1. 1T-cobalt ditelluride, nanosheet, 1 ML: rev-vdW-DF2 calculated VBM–CBM gap 0.00 eV; vs experiment: bulk CoTe2 (Pnnm): band gap = 0 eV (a metal, no gap)
2. NaCl-type barium telluride: HSE calculated VBM–CBM gap 2.27 eV
3. KLaHf2O6 in I-42m: HSE06@PBE (remark: doubtful) calculated VBM–CBM gap 6.01 eV
4. TiMoTe3Se, sheet: GGA-PBE calculated VBM–CBM gap 0.00 eV
5. monoclinic LaYGeI2 in P2/m: PBEsol0 calculated VBM–CBM gap 1.21 eV
6. rhombohedral CuNbO3(11-20) surface in R-3c, film thickness 7.7 Å: GGA-PBEsol calculated VBM–CBM gap 0.95 eV; vs experiment: bulk CuNbO3 (monoclinic, C2/m): band gap = 2.0 eV
7. hexagonal Sc2In(11-20) surface in P63/mmc, film thickness 7.6 Å: GGA-PBE calculated VBM–CBM gap 0.00 eV
8. tetragonal NbGe2 (niobium digermanide) in I4/mmm: GGA-PBEsol calculated VBM–CBM gap 0.00 eV; vs experiment: NbGe2 (CrSi2 type, P6222): band gap = 0 eV (metallic, no gap)
9. rhombohedral ZnSiN2 (zinc silicon nitride) in R3m, (11-20) slab, film thickness 6.1 Å: HSE06@PBE calculated VBM–CBM gap 2.72 eV
10. trigonal ordered Sc0.5Ga0.5N(11-20) surface in P3m1, film thickness 5.1 Å: HSE calculated VBM–CBM gap 2.53 eV
11. monoclinic ordered InTe0.5Se0.5 in Cm: DFT-LDA (remark: doubtful: the gap is so narrow that the bands may be crossed or inverted) calculated VBM–CBM gap 0.11 eV
12. tetragonal NaGaSe2 in I4/mcm: optB88-vdW calculated VBM–CBM gap 1.61 eV
13. rhombohedral InAlO3(11-20) surface in R3m, film thickness 6.5 Å: HSE06@PBE calculated VBM–CBM gap 3.26 eV
14. orthorhombic Y2ScInAlN5 in Imm2: HSE calculated VBM–CBM gap 1.94 eV
15. 1T-niobium diselenide: DFT-LDA calculated VBM–CBM gap 0.00 eV; vs experiment: NbSe2 (P63/mmc): band gap = 0 eV (a metal, no gap)
16. Sc3InGa2N6 in C2/m: HSEsol calculated VBM–CBM gap 1.02 eV
17. Sn2SeTe in C2/m, sheet, 1 layer: r2SCAN+rVV10 calculated VBM–CBM gap 0.86 eV
18. monoclinic AgBP2S6 in C2: HSE06@PBE calculated VBM–CBM gap 2.07 eV
19. monoclinic ordered Zr0.5Ti0.5Si(100) surface in P21/m, film thickness 10.3 Å: GGA-PBEsol calculated VBM–CBM gap 0.00 eV
20. rhombohedral SnGeSTe in R3m: GLLB-SC calculated VBM–CBM gap 0.37 eV
21. α-molybdenum diboride(11-20) surface in P6/mmm, film thickness 9.1 Å: GGA-PBEsol calculated VBM–CBM gap 0.00 eV; vs experiment: bulk MoB2 (hexagonal, P6/mmm): band gap = 0 eV (metallic, no gap)
22. α-tin monoxide in P4/nmm, nanosheet, 4-layer slab: PBE+D3(BJ) calculated VBM–CBM gap 0.23 eV; vs experiment: SnO (P4/nmm): optical gap = 4.2 eV (nanostructure, 1 layer, electron energy-loss onset)
23. orthorhombic Ti2CrSi6(001) surface in C222, film thickness 6.4 Å: GGA-PBEsol (remark: doubtful) calculated VBM–CBM gap 0.00 eV
24. rhombohedral Y2ScInN4(11-20) surface in R-3m, film thickness 5.0 Å: GGA-PBEsol calculated VBM–CBM gap 0.28 eV